Relaxed structures from a DFT study of Zr on C's site in Si2CN4 (Aea2)

They can include metastable forms and reference structures, such as a clean host or a free molecule. Learned potentials proposed many of the starting structures, and made any amorphous part.

A periodic cell (C11N48Si24Zr, charge +2), relaxed in DD-RSH-CAM:
84
Lattice="10.9346 0 0 5.4673 -6.963 -7.2743 5.4673 6.963 -7.2743" pbc="T T T"
C 16.444 -0.063 -14.311
N 13.783 -1.196 -11.924
C 13.654 -0.011 -11.936
N 13.528 1.172 -11.905
N 19.36 -1.186 -11.822
C 19.132 -0.013 -11.836
N 18.89 1.154 -11.801
Si 15.878 -2.683 -9.67
Si 11.487 2.731 -9.665
Si 16.96 2.901 -9.704
Si 8.792 4.097 -9.661
Si 14.087 4.166 -9.738
Si 7.646 -4.169 -9.649
Si 13.229 -4.109 -9.649
Si 10.446 -2.893 -9.647
N 16.215 -1.027 -9.455
N 10.757 -1.257 -9.381
C 10.983 -0.087 -9.434
C 16.308 0.16 -9.436
N 11.212 1.086 -9.441
N 16.384 1.361 -9.37
N 15.712 4.037 -8.973
N 11.691 -3.863 -8.915
N 17.073 -3.711 -8.935
N 8.939 -3.339 -8.902
N 14.39 -3.098 -8.893
N 12.988 3.186 -8.887
N 7.492 3.261 -8.9
N 10.259 3.674 -8.889
N 16.191 5.349 -8.257
Si 8.754 -2.851 -7.256
N 5.511 -5.699 -7.194
Si 11.508 -4.211 -7.234
Si 5.965 -4.078 -7.216
Si 14.2 -2.774 -7.206
Si 7.683 2.797 -7.243
Si 13.153 2.808 -7.206
Si 10.424 4.087 -7.224
Si 15.875 4.083 -7.187
N 8.447 -1.194 -7.112
C 8.203 -0.027 -7.122
N 7.958 1.143 -7.098
N 11.172 -5.849 -7.013
N 13.756 -1.168 -6.954
C 13.666 0.016 -6.986
N 13.57 1.206 -6.964
N 10.786 5.722 -7.034
N 13.011 -3.802 -6.486
N 7.498 -3.739 -6.491
N 10.264 -3.241 -6.505
N 15.719 -3.082 -6.46
N 8.918 3.713 -6.477
N 14.375 3.796 -6.457
N 11.639 3.131 -6.445
N 6.184 3.206 -6.448
Si 10.408 -2.832 -4.858
Si 7.673 -4.175 -4.846
Si 13.17 -4.165 -4.818
Si 4.967 -2.81 -4.782
Si 6.034 2.787 -4.772
Si 11.459 2.825 -4.765
Si 14.218 4.141 -4.767
Si 8.741 4.154 -4.825
N 10.694 -1.142 -4.661
C 10.871 0.025 -4.565
N 5.313 -1.19 -4.466
C 5.514 -0.02 -4.537
N 5.722 1.154 -4.541
N 11.025 1.201 -4.298
N 11.668 -3.696 -4.076
N 8.908 -3.214 -4.083
N 10.26 3.844 -4.054
N 6.19 -3.793 -4.046
N 3.46 -3.226 -4.044
N 12.996 3.148 -4.044
N 7.551 3.173 -4.042
N 4.795 3.733 -4.045
N 8.165 -1.146 -2.355
C 8.208 0.031 -2.28
N 3.079 -1.152 -2.185
C 2.666 -0.056 -2.174
N 2.095 1.037 -2.102
N 8.449 1.221 -2.128
Zr 10.807 0.501 -1.537

A periodic cell (C11N48Si24Zr, charge +1, net moment 1 μB), relaxed in DD-RSH-CAM with forces of up to 0.14 eV/Å left:
84
Lattice="10.9346 0 0 5.4673 -6.963 -7.2743 5.4673 6.963 -7.2743" pbc="T T T"
C 16.399 0 -14.332
Zr 10.874 -0.04 -12.796
N 13.021 1.025 -12.066
N 19.748 -1.034 -12.044
C 13.583 -0.059 -11.967
N 13.954 -1.172 -11.872
C 19.19 0.054 -11.949
N 18.834 1.172 -11.867
Si 13.167 -4.166 -9.684
Si 7.686 -4.113 -9.698
Si 10.437 -2.851 -9.703
Si 15.877 -2.815 -9.697
Si 16.915 2.829 -9.684
Si 11.431 2.85 -9.698
Si 14.185 4.116 -9.691
Si 8.698 4.167 -9.68
N 10.822 -1.187 -9.598
N 11.046 1.19 -9.57
N 16.223 -1.174 -9.521
C 10.935 0.002 -9.546
C 16.395 0.006 -9.529
N 16.568 1.184 -9.515
N 11.658 -3.774 -8.928
N 17.117 -3.737 -8.939
N 8.931 -3.189 -8.943
N 14.378 -3.197 -8.931
N 7.488 3.199 -8.93
N 12.938 3.189 -8.942
N 10.209 3.777 -8.93
N 15.688 3.76 -8.926
Si 11.469 -4.155 -7.263
Si 5.95 -4.043 -7.267
Si 8.74 -2.822 -7.274
Si 14.176 -2.781 -7.275
Si 7.686 2.776 -7.275
Si 13.128 2.821 -7.274
Si 10.396 4.153 -7.263
Si 15.926 4.087 -7.242
N 8.403 -1.192 -7.059
N 13.704 -1.179 -7.091
C 8.279 -0.009 -7.098
C 13.594 0.007 -7.093
N 8.17 1.174 -7.103
N 13.467 1.189 -7.061
N 11.113 -5.785 -7.026
N 10.75 5.785 -7.03
N 5.298 -5.552 -6.836
N 5.535 5.609 -6.773
N 7.494 -3.752 -6.526
N 12.977 -3.772 -6.508
N 10.238 -3.205 -6.514
N 15.704 -3.018 -6.509
N 6.16 3.007 -6.524
N 11.627 3.202 -6.516
N 14.37 3.75 -6.525
N 8.887 3.77 -6.513
Si 7.604 -4.163 -4.872
Si 14.258 4.146 -4.875
Si 13.092 -4.087 -4.839
Si 4.895 -2.761 -4.823
Si 10.365 -2.816 -4.847
Si 6.038 2.764 -4.838
Si 11.492 2.813 -4.85
Si 8.764 4.096 -4.847
N 10.629 -1.159 -4.617
C 10.927 -0.001 -4.633
N 11.225 1.157 -4.616
N 5.181 -1.152 -4.465
C 5.467 0.002 -4.497
N 5.752 1.155 -4.463
N 6.121 -3.747 -4.101
N 11.61 -3.727 -4.077
N 8.885 -3.322 -4.081
N 3.409 -3.218 -4.072
N 7.519 3.22 -4.074
N 12.977 3.312 -4.086
N 4.806 3.74 -4.102
N 10.25 3.732 -4.085
N 8.363 -1.204 -2.259
C 8.215 -0.02 -2.254
N 2.87 -1.16 -2.213
C 2.709 0.021 -2.248
N 2.554 1.205 -2.25
N 8.057 1.162 -2.218

A periodic cell (C11N48Si24Zr), relaxed in DD-RSH-CAM:
84
Lattice="10.9346 0 0 5.4673 -6.963 -7.2743 5.4673 6.963 -7.2743" pbc="T T T"
C 16.396 0 -14.34
Zr 10.93 0.001 -12.885
N 19.719 -1.051 -12.041
N 13.074 1.052 -12.043
N 13.981 -1.155 -11.853
C 13.608 -0.04 -11.948
C 19.186 0.041 -11.947
N 18.813 1.157 -11.851
Si 13.168 -4.162 -9.687
Si 7.67 -4.111 -9.687
Si 10.433 -2.857 -9.707
Si 15.879 -2.822 -9.688
Si 16.913 2.825 -9.687
Si 11.427 2.857 -9.707
Si 14.188 4.113 -9.688
Si 8.692 4.165 -9.686
N 10.807 -1.187 -9.593
C 10.931 0.001 -9.56
N 11.053 1.189 -9.585
N 16.205 -1.173 -9.53
C 16.396 0.002 -9.536
N 16.586 1.177 -9.52
N 11.659 -3.773 -8.928
N 17.116 -3.719 -8.924
N 8.93 -3.193 -8.942
N 14.374 -3.194 -8.933
N 7.484 3.199 -8.933
N 12.93 3.196 -8.942
N 15.676 3.724 -8.925
N 10.201 3.774 -8.929
Si 11.476 -4.151 -7.262
Si 8.744 -2.819 -7.275
Si 14.174 -2.771 -7.276
Si 7.684 2.773 -7.277
Si 13.116 2.82 -7.275
Si 10.383 4.151 -7.263
Si 5.923 -4.063 -7.231
Si 15.936 4.066 -7.231
N 8.434 -1.18 -7.069
N 13.607 -1.19 -7.126
C 8.325 0.003 -7.117
C 13.533 -0.002 -7.117
N 8.245 1.19 -7.133
N 13.43 1.182 -7.076
N 11.11 -5.785 -7.036
N 10.748 5.785 -7.04
N 5.369 -5.523 -6.766
N 5.555 5.526 -6.768
N 12.985 -3.783 -6.507
N 7.494 -3.713 -6.521
N 10.244 -3.205 -6.511
N 15.705 -2.921 -6.532
N 6.154 2.924 -6.531
N 11.615 3.205 -6.512
N 14.365 3.714 -6.521
N 8.875 3.782 -6.507
Si 7.597 -4.143 -4.881
Si 14.262 4.144 -4.881
Si 13.099 -4.115 -4.839
Si 4.886 -2.751 -4.838
Si 10.368 -2.82 -4.842
Si 6.038 2.751 -4.838
Si 11.492 2.82 -4.842
Si 8.761 4.115 -4.839
N 10.635 -1.159 -4.619
C 10.93 0 -4.635
N 11.224 1.159 -4.619
C 5.463 0 -4.459
N 5.14 -1.144 -4.423
N 5.786 1.144 -4.421
N 6.127 -3.712 -4.095
N 11.613 -3.733 -4.082
N 8.884 -3.312 -4.08
N 3.407 -3.227 -4.076
N 7.517 3.229 -4.077
N 12.974 3.313 -4.08
N 4.797 3.711 -4.095
N 10.247 3.733 -4.082
N 8.364 -1.203 -2.261
C 2.703 0.021 -2.253
C 8.222 -0.019 -2.253
N 2.555 1.205 -2.261
N 2.867 -1.161 -2.221
N 8.061 1.164 -2.223

A periodic cell (C11N48Si24Zr, charge -1, net moment 1 μB), relaxed in DD-RSH-CAM with forces of up to 0.12 eV/Å left:
84
Lattice="10.9346 0 0 5.4673 -6.963 -7.2743 5.4673 6.963 -7.2743" pbc="T T T"
C 16.432 -0.019 -14.295
N 13.842 -1.164 -11.868
C 13.657 0.015 -11.906
C 19.153 -0.037 -11.854
N 18.966 1.141 -11.866
N 13.501 1.198 -11.892
N 19.311 -1.221 -11.788
Si 11.476 2.803 -9.655
Si 7.6 -4.154 -9.607
Si 13.233 -4.227 -9.62
Si 10.447 -2.886 -9.641
Si 15.843 -2.75 -9.645
Si 16.964 2.788 -9.65
Si 8.745 4.133 -9.637
Si 14.243 4.164 -9.635
N 16.009 -1.089 -9.465
C 10.961 -0.044 -9.45
C 16.442 0.017 -9.474
N 10.737 -1.22 -9.41
N 11.182 1.132 -9.444
N 16.879 1.121 -9.448
N 11.684 -3.841 -8.893
N 17.118 -3.569 -8.868
N 8.946 -3.348 -8.883
N 14.371 -3.164 -8.87
N 7.503 3.255 -8.871
N 12.948 3.267 -8.888
N 15.669 3.561 -8.889
N 10.232 3.729 -8.879
Si 11.51 -4.171 -7.217
Si 5.919 -3.976 -7.169
Si 8.761 -2.842 -7.239
Si 14.18 -2.743 -7.213
Si 7.69 2.805 -7.215
Si 13.158 2.859 -7.228
Si 10.411 4.128 -7.215
Si 15.936 4.112 -7.241
N 5.468 5.665 -7.224
N 8.486 -1.177 -7.145
N 13.59 -1.163 -7.061
C 8.31 0.001 -7.125
C 13.551 0.027 -7.072
N 8.154 1.181 -7.075
N 11.164 -5.809 -6.966
N 13.486 1.216 -7.039
N 10.759 5.771 -7.036
N 5.355 -5.468 -6.918
N 13.007 -3.775 -6.455
N 7.492 -3.661 -6.452
N 10.263 -3.231 -6.471
N 6.182 3.062 -6.452
N 8.911 3.763 -6.453
N 15.713 -2.857 -6.448
N 11.648 3.209 -6.45
N 14.396 3.742 -6.449
Si 13.164 -4.177 -4.797
Si 7.656 -4.122 -4.816
Si 4.93 -2.751 -4.755
Si 10.415 -2.845 -4.802
Si 6.047 2.79 -4.778
Si 11.471 2.822 -4.788
Si 14.235 4.111 -4.789
Si 8.731 4.158 -4.788
N 10.803 -1.192 -4.616
C 10.934 -0.007 -4.634
N 11.07 1.18 -4.574
C 5.491 0.003 -4.399
N 5.719 1.168 -4.439
N 5.25 -1.159 -4.294
N 11.651 -3.783 -4.046
N 6.158 -3.748 -4.04
N 3.43 -3.208 -4.022
N 8.901 -3.18 -4.049
N 12.996 3.131 -4.023
N 7.547 3.174 -4.016
N 4.804 3.73 -4.033
N 10.252 3.789 -4.037
C 8.092 -0.052 -2.317
N 2.985 -1.129 -2.174
N 8.782 -1.109 -2.068
C 2.542 -0.036 -2.121
N 8.417 1.172 -2.052
N 1.994 1.056 -2.021
Zr 10.568 0.223 -0.995

A periodic cell (C11N48Si24Zr, charge -2), relaxed in DD-RSH-CAM:
84
Lattice="10.9346 0 0 5.4673 -6.963 -7.2743 5.4673 6.963 -7.2743" pbc="T T T"
C 16.402 0.006 -14.341
N 19.068 1.141 -12.178
C 13.645 -0.025 -11.954
N 13.815 -1.208 -11.911
N 13.484 1.157 -11.945
C 19.156 0.007 -11.689
N 19.319 -1.115 -11.393
Si 7.75 -4.015 -9.787
Si 11.474 2.848 -9.754
Si 10.508 -2.812 -9.725
Si 15.928 -2.756 -9.721
Si 16.924 2.924 -9.679
Si 8.75 4.216 -9.725
Si 14.172 4.252 -9.736
Si 13.258 -4.293 -9.633
C 10.969 0.02 -9.569
N 11.012 1.212 -9.637
N 10.916 -1.169 -9.468
N 16.168 -1.077 -9.529
C 16.39 0.092 -9.517
N 16.611 1.266 -9.474
N 11.713 -3.796 -8.952
N 17.208 -3.618 -8.982
N 9.002 -3.16 -8.956
N 14.433 -3.169 -8.966
N 12.973 3.19 -8.98
N 7.516 3.282 -8.955
N 10.249 3.801 -8.967
N 15.696 3.866 -8.917
N 12.958 0.935 -7.412
Si 6.041 -4.159 -7.332
Si 11.52 -4.149 -7.295
Si 8.796 -2.792 -7.297
Si 14.269 -2.82 -7.298
Si 13.073 2.632 -7.342
Si 7.673 2.867 -7.291
Si 10.418 4.142 -7.289
N 5.548 -5.716 -7.2
C 13.411 -0.142 -7.21
Si 15.67 3.997 -7.175
Zr 14.778 -6.5 -7.065
N 8.483 -1.135 -7.077
C 8.249 0.035 -7.125
N 8.017 1.205 -7.148
N 10.74 5.795 -7.051
N 11.138 -5.782 -7.019
N 13.828 -1.235 -6.978
N 7.568 -3.735 -6.55
N 11.638 3.204 -6.551
N 13.056 -3.825 -6.545
N 10.313 -3.174 -6.536
N 15.778 -3.107 -6.548
N 14.406 3.073 -6.452
N 6.205 3.254 -6.509
N 8.923 3.766 -6.519
N 15.118 5.381 -6.346
Si 14.391 4.283 -5.066
Si 7.717 -4.14 -4.89
Si 13.184 -4.146 -4.856
Si 4.979 -2.784 -4.883
Si 10.445 -2.784 -4.864
Si 11.563 2.886 -4.86
Si 6.073 2.819 -4.841
Si 8.761 4.116 -4.834
N 10.81 -1.137 -4.671
C 11.007 0.044 -4.659
N 5.748 1.17 -4.655
N 5.237 -1.152 -4.578
C 5.504 0.008 -4.634
N 11.221 1.218 -4.626
N 13.049 3.352 -4.161
N 6.212 -3.723 -4.136
N 11.685 -3.731 -4.096
N 3.476 -3.209 -4.104
N 8.965 -3.235 -4.114
N 7.606 3.089 -4.061
N 4.857 3.759 -4.092
N 10.297 3.81 -4.114
N 8.248 -1.096 -2.569
N 2.944 -1.1 -2.274
C 2.773 0.088 -2.318
N 2.613 1.267 -2.336
C 8.547 -0.159 -1.743
N 8.25 1.152 -1.713

A periodic cell (C11N48Si24Zr, charge -3, net moment 1 μB), relaxed in DD-RSH-CAM:
84
Lattice="10.9346 0 0 5.4673 -6.963 -7.2743 5.4673 6.963 -7.2743" pbc="T T T"
C 16.435 -0.037 -14.314
C 19.238 -0.047 -12.295
N 13.787 -1.169 -11.9
N 19.257 -1.239 -11.871
C 13.604 0.007 -11.943
N 18.948 1.106 -11.86
N 13.437 1.183 -11.931
Si 13.327 -4.262 -9.69
Si 10.495 -2.883 -9.677
Si 15.883 -2.745 -9.671
Si 11.493 2.831 -9.675
Si 16.984 2.814 -9.69
Si 8.746 4.156 -9.658
Si 14.295 4.19 -9.675
Si 7.673 -4.128 -9.649
N 10.858 -1.218 -9.465
C 11.024 -0.033 -9.5
C 16.448 0.028 -9.478
N 16.85 1.143 -9.493
N 11.204 1.151 -9.493
N 16.035 -1.085 -9.408
N 11.736 -3.871 -8.932
N 17.173 -3.566 -8.906
N 8.989 -3.255 -8.905
N 14.403 -3.166 -8.89
N 7.519 3.242 -8.89
N 12.955 3.315 -8.892
N 15.687 3.551 -8.891
N 10.238 3.726 -8.89
Si 11.515 -4.163 -7.239
Si 5.947 -4.029 -7.247
Si 8.791 -2.83 -7.246
Si 14.206 -2.796 -7.229
N 13.38 1.122 -7.226
Si 7.692 2.808 -7.237
Si 13.091 2.785 -7.243
Si 15.863 4.02 -7.221
Si 10.421 4.09 -7.211
N 16.221 -5.494 -7.097
N 8.458 -1.175 -7.103
C 13.51 -0.051 -7.119
C 8.312 0.006 -7.112
N 8.168 1.188 -7.095
N 11.131 -5.816 -7.016
N 13.625 -1.23 -6.995
N 16.105 5.601 -7.005
N 10.815 5.742 -7.029
N 13.037 -3.843 -6.498
N 7.515 -3.7 -6.492
N 10.302 -3.177 -6.474
N 15.743 -2.917 -6.473
N 6.182 3.033 -6.472
N 8.897 3.78 -6.477
N 11.588 3.095 -6.437
N 14.36 3.552 -6.438
Si 13.168 -4.232 -4.813
Si 7.663 -4.126 -4.842
Si 4.927 -2.776 -4.786
Si 10.409 -2.705 -4.768
Si 6.042 2.791 -4.792
Si 14.173 4.101 -4.823
Si 8.743 4.172 -4.81
Si 11.366 2.674 -4.717
N 5.766 1.15 -4.464
N 5.251 -1.169 -4.354
N 10.567 -1.1 -4.437
C 5.506 -0.009 -4.44
N 10.761 1.208 -4.288
N 6.164 -3.745 -4.067
N 11.665 -3.729 -4.073
N 8.898 -3.247 -4.059
N 12.953 3.105 -4.051
N 7.547 3.193 -4.054
N 4.781 3.707 -4.057
N 10.262 3.892 -4.071
N 3.438 -3.225 -4.045
C 10.231 0.064 -3.978
C 9.06 0.059 -2.792
N 8.537 1.165 -2.291
N 2.989 -1.154 -2.166
N 8.792 -1.077 -2.165
C 2.718 0.01 -2.143
N 2.476 1.175 -2.083
Zr 9.5 0.095 -0.124

A periodic cell (C11N48Si24Zr, charge -4), relaxed in DD-RSH-CAM:
84
Lattice="10.9346 0 0 5.4673 -6.963 -7.2743 5.4673 6.963 -7.2743" pbc="T T T"
C 16.422 -0.031 -14.319
C 19.313 -0.04 -12.467
N 13.793 -1.165 -11.9
C 13.606 0.01 -11.944
N 13.437 1.186 -11.933
N 19.238 -1.209 -11.838
N 18.939 1.071 -11.838
Si 13.322 -4.262 -9.688
Si 7.673 -4.12 -9.66
Si 10.488 -2.881 -9.687
Si 15.885 -2.745 -9.67
Si 11.489 2.83 -9.674
Si 16.983 2.808 -9.695
Si 8.739 4.151 -9.665
Si 14.294 4.195 -9.673
N 10.865 -1.219 -9.455
C 11.021 -0.033 -9.501
C 16.442 0.027 -9.462
N 11.205 1.15 -9.491
N 16.029 -1.088 -9.411
N 16.822 1.147 -9.443
N 11.732 -3.866 -8.934
N 17.173 -3.568 -8.905
N 8.99 -3.259 -8.9
N 14.402 -3.167 -8.89
N 7.515 3.244 -8.887
N 12.951 3.315 -8.893
N 15.685 3.55 -8.897
N 10.234 3.725 -8.89
Zr 14.982 -6.892 -7.331
Si 11.52 -4.159 -7.238
Si 5.946 -4.034 -7.242
Si 8.795 -2.83 -7.245
Si 14.2 -2.802 -7.226
N 13.374 1.128 -7.224
Si 7.687 2.807 -7.238
Si 13.096 2.797 -7.238
Si 15.87 4.019 -7.221
Si 10.417 4.095 -7.211
N 5.313 -5.496 -7.064
N 8.466 -1.171 -7.106
C 8.323 0.009 -7.117
C 13.51 -0.046 -7.123
N 8.184 1.192 -7.096
N 11.1 -5.809 -7.036
N 13.629 -1.224 -7.005
N 16.18 5.584 -7.015
N 10.799 5.747 -7.035
N 13.031 -3.835 -6.5
N 7.516 -3.687 -6.488
N 10.303 -3.173 -6.472
N 15.742 -2.907 -6.475
N 6.178 3.006 -6.472
N 8.893 3.78 -6.475
N 11.584 3.096 -6.439
N 14.364 3.562 -6.443
Si 13.182 -4.306 -4.812
Si 7.66 -4.12 -4.842
Si 4.913 -2.783 -4.785
Si 10.418 -2.715 -4.762
Si 6.032 2.792 -4.789
Si 8.74 4.171 -4.809
Si 14.155 4.174 -4.826
Si 11.373 2.675 -4.714
N 5.773 1.145 -4.453
N 5.248 -1.172 -4.353
N 10.567 -1.105 -4.429
C 5.507 -0.013 -4.434
N 10.763 1.204 -4.292
N 6.162 -3.741 -4.065
N 11.666 -3.739 -4.073
N 8.897 -3.246 -4.058
N 12.954 3.1 -4.058
N 7.542 3.197 -4.054
N 4.776 3.704 -4.058
N 10.256 3.885 -4.069
N 3.43 -3.222 -4.046
C 10.233 0.061 -3.97
C 9.057 0.06 -2.782
N 8.531 1.171 -2.305
N 2.987 -1.154 -2.164
N 8.778 -1.076 -2.161
C 2.717 0.011 -2.145
N 2.48 1.177 -2.09

A periodic cell (C11N48Si24Zr, charge +1, net moment 1 μB), relaxed in DD-RSH-CAM with forces of up to 0.19 eV/Å left:
84
Lattice="10.9346 0 0 5.4673 -6.963 -7.2743 5.4673 6.963 -7.2743" pbc="T T T"
C 16.39 0.004 -14.332
Zr 10.987 0.043 -12.804
N 19.775 -1.023 -12.067
C 19.215 0.062 -11.967
N 13.05 1.037 -12.046
N 13.955 -1.173 -11.862
C 13.606 -0.052 -11.946
N 18.842 1.174 -11.869
Si 13.158 -4.163 -9.68
Si 7.671 -4.115 -9.689
Si 10.425 -2.848 -9.696
Si 15.874 -2.826 -9.684
Si 16.918 2.815 -9.697
Si 11.423 2.854 -9.701
Si 14.174 4.118 -9.697
Si 8.692 4.168 -9.685
N 10.807 -1.186 -9.575
N 11.041 1.189 -9.59
N 16.22 -1.182 -9.516
C 10.924 0.001 -9.544
C 16.399 -0.005 -9.525
N 16.576 1.174 -9.512
N 11.647 -3.775 -8.929
N 17.101 -3.757 -8.926
N 8.919 -3.188 -8.94
N 14.368 -3.197 -8.929
N 7.479 3.204 -8.928
N 12.929 3.194 -8.943
N 15.677 3.735 -8.941
N 10.201 3.776 -8.928
Si 11.464 -4.149 -7.261
Si 8.731 -2.823 -7.271
Si 14.173 -2.773 -7.273
Si 7.682 2.779 -7.274
Si 13.112 2.825 -7.273
Si 15.905 4.032 -7.267
Si 10.385 4.157 -7.262
Si 5.93 -4.08 -7.242
N 8.396 -1.191 -7.055
N 13.693 -1.17 -7.094
C 8.262 -0.01 -7.092
C 13.581 0.014 -7.096
N 8.145 1.174 -7.093
N 13.451 1.196 -7.063
N 11.111 -5.782 -7.026
N 10.734 5.791 -7.03
N 5.39 -5.61 -6.773
N 5.615 5.549 -6.844
N 12.973 -3.767 -6.511
N 7.485 -3.747 -6.523
N 10.232 -3.203 -6.514
N 15.697 -3.004 -6.521
N 6.155 3.015 -6.507
N 11.617 3.213 -6.511
N 8.879 3.771 -6.506
N 14.36 3.752 -6.526
Si 7.6 -4.142 -4.874
Si 14.252 4.162 -4.873
Si 13.094 -4.092 -4.844
Si 4.888 -2.763 -4.836
Si 10.367 -2.812 -4.848
Si 6.025 2.763 -4.823
Si 11.492 2.82 -4.844
Si 8.765 4.086 -4.836
N 10.641 -1.156 -4.617
C 10.933 0.003 -4.634
N 11.224 1.162 -4.616
N 5.185 -1.156 -4.469
C 5.457 0 -4.499
N 5.729 1.157 -4.462
N 6.119 -3.739 -4.099
N 11.608 -3.731 -4.084
N 8.879 -3.305 -4.084
N 3.406 -3.218 -4.074
N 7.511 3.219 -4.072
N 12.975 3.322 -4.079
N 10.247 3.728 -4.076
N 4.802 3.754 -4.1
C 2.709 0.022 -2.255
N 2.554 1.205 -2.263
N 2.873 -1.159 -2.216
N 8.374 -1.201 -2.245
C 8.214 -0.017 -2.244
N 8.047 1.163 -2.212

A periodic cell (C11N48Si24Zr, charge +3, net moment 1 μB), relaxed in DD-RSH-CAM:
84
Lattice="10.9346 0 0 5.4673 -6.963 -7.2743 5.4673 6.963 -7.2743" pbc="T T T"
C 16.454 -0.079 -14.304
N 13.772 -1.202 -11.932
C 13.651 -0.017 -11.947
N 13.529 1.168 -11.927
N 19.355 -1.193 -11.794
C 19.128 -0.02 -11.818
N 18.894 1.151 -11.798
Si 15.872 -2.645 -9.681
Si 11.484 2.711 -9.661
Si 16.96 2.914 -9.706
Si 8.798 4.088 -9.654
Si 14.069 4.149 -9.745
Si 7.648 -4.156 -9.646
Si 13.239 -4.105 -9.65
Si 10.461 -2.907 -9.649
N 16.19 -0.992 -9.46
N 10.768 -1.276 -9.367
C 10.993 -0.105 -9.428
C 16.28 0.194 -9.434
N 11.222 1.068 -9.441
N 16.352 1.395 -9.36
N 15.704 4.07 -8.983
N 11.701 -3.889 -8.916
N 17.086 -3.656 -8.941
N 8.954 -3.359 -8.901
N 14.4 -3.097 -8.892
N 12.985 3.178 -8.879
N 7.485 3.279 -8.897
N 10.262 3.664 -8.886
N 16.173 5.387 -8.312
Si 8.775 -2.838 -7.265
N 5.562 -5.68 -7.226
Si 11.514 -4.228 -7.233
Si 5.996 -3.992 -7.239
Si 14.187 -2.77 -7.208
Si 7.677 2.8 -7.245
Si 13.157 2.803 -7.196
Si 10.427 4.072 -7.217
Si 15.87 4.113 -7.2
N 8.453 -1.189 -7.12
C 8.195 -0.024 -7.132
N 7.934 1.142 -7.109
N 11.182 -5.864 -7.002
C 13.689 0.02 -6.971
N 10.799 5.707 -7.036
N 13.78 -1.166 -6.936
N 13.596 1.209 -6.946
N 13.014 -3.809 -6.484
N 7.51 -3.733 -6.499
N 10.274 -3.242 -6.506
N 15.705 -3.123 -6.456
N 6.182 3.244 -6.459
N 8.918 3.704 -6.477
N 14.371 3.825 -6.466
N 11.635 3.101 -6.431
Si 10.403 -2.852 -4.86
Si 7.667 -4.184 -4.848
Si 13.174 -4.169 -4.813
Si 4.967 -2.813 -4.774
Si 6.035 2.789 -4.786
Si 14.224 4.14 -4.765
Si 8.738 4.151 -4.831
N 10.679 -1.14 -4.655
Si 11.458 2.823 -4.747
C 5.518 -0.022 -4.57
N 5.729 1.151 -4.584
N 5.318 -1.193 -4.492
C 10.857 0.019 -4.532
N 11.005 1.186 -4.177
N 11.672 -3.687 -4.077
N 8.903 -3.221 -4.086
N 10.259 3.847 -4.053
N 6.187 -3.803 -4.044
N 3.46 -3.218 -4.038
N 13.005 3.125 -4.043
N 7.557 3.157 -4.044
N 4.8 3.725 -4.045
N 8.152 -1.145 -2.37
C 8.211 0.025 -2.272
N 3.076 -1.137 -2.166
C 2.632 -0.06 -2.118
N 8.518 1.211 -2.103
N 2.007 1.024 -2.025
Zr 10.774 0.456 -1.718

A periodic cell (C11N48Si24Zr, charge -4), relaxed in DD-RSH-CAM with forces of up to 0.38 eV/Å left:
84
Lattice="10.9346 0 0 5.4673 -6.963 -7.2743 5.4673 6.963 -7.2743" pbc="T T T"
C 16.431 -0.031 -14.308
C 19.243 -0.049 -12.316
C 13.587 0.002 -11.953
N 13.413 1.176 -11.953
N 13.775 -1.173 -11.9
N 19.274 -1.236 -11.882
N 18.969 1.105 -11.873
N 15.727 -3.061 -11.342
Si 13.338 -4.3 -9.681
Si 7.664 -4.115 -9.654
Si 10.492 -2.891 -9.674
Si 15.869 -2.742 -9.667
Si 11.492 2.832 -9.673
Si 16.978 2.805 -9.695
Si 8.742 4.161 -9.66
Si 14.279 4.208 -9.682
N 10.852 -1.22 -9.469
C 11.012 -0.035 -9.504
C 16.467 0.025 -9.473
N 16.898 1.128 -9.485
N 11.185 1.15 -9.496
N 16.028 -1.078 -9.406
N 11.729 -3.87 -8.929
N 17.171 -3.547 -8.903
N 8.982 -3.248 -8.902
N 14.383 -3.139 -8.894
N 7.512 3.254 -8.894
N 12.949 3.295 -8.889
N 15.669 3.511 -8.901
N 10.236 3.73 -8.892
Si 11.511 -4.153 -7.239
Si 5.948 -4.025 -7.246
Si 8.8 -2.822 -7.241
Si 14.197 -2.795 -7.231
N 13.371 1.122 -7.207
Si 7.691 2.819 -7.242
Si 13.085 2.788 -7.24
Si 15.859 4.016 -7.244
Si 10.423 4.092 -7.21
N 16.249 -5.493 -7.088
N 8.467 -1.162 -7.108
C 13.5 -0.051 -7.094
C 8.323 0.018 -7.113
N 8.177 1.2 -7.104
N 11.12 -5.81 -7.006
N 13.617 -1.229 -6.965
N 16.114 5.594 -7.046
N 10.806 5.748 -7.025
N 13.034 -3.843 -6.498
N 7.516 -3.683 -6.492
N 10.305 -3.168 -6.468
N 15.736 -2.913 -6.474
N 6.182 3.029 -6.473
N 8.897 3.786 -6.475
N 11.584 3.099 -6.432
N 14.363 3.547 -6.438
Si 13.169 -4.241 -4.816
Si 7.662 -4.122 -4.845
Si 4.926 -2.776 -4.787
Si 6.046 2.791 -4.791
Si 14.174 4.103 -4.826
Si 8.74 4.166 -4.803
Si 10.415 -2.692 -4.746
Si 11.351 2.646 -4.702
N 5.757 1.149 -4.471
N 5.243 -1.168 -4.35
N 10.606 -1.123 -4.372
C 5.503 -0.01 -4.438
N 10.765 1.201 -4.283
N 11.664 -3.764 -4.08
N 6.159 -3.746 -4.067
N 8.902 -3.27 -4.062
N 12.952 3.115 -4.053
N 7.549 3.185 -4.052
N 4.784 3.707 -4.056
N 3.437 -3.225 -4.045
C 10.21 0.053 -3.888
C 9.129 0.053 -2.836
N 2.991 -1.145 -2.171
N 8.733 -1.097 -2.175
N 8.601 1.186 -2.233
C 2.713 0.018 -2.148
N 2.475 1.184 -2.085
Zr 9.541 0.108 -0.252
